r²SCAN+SOC predicts that LuCuSi (P63mc, #186) has a volume of 17.0 Å^3/atom. As measured, LuCuSi (P63/mmc) has a volume of 17.33 Å³/atom (diffraction).

PBEsol gives MgMn2Zn4O7 (R3m) (remark: not the ground state) a volume of 12.1 Å^3/atom.

r2SCAN gives Li7TaO6 (R3, #146) ((0001) biaxial strain, ε = -1.2%) a volume of 9.0 Å^3/atom.

HSE06 gives ZnInGaTe3S (P1, #1) a volume of 30.1 Å^3/atom.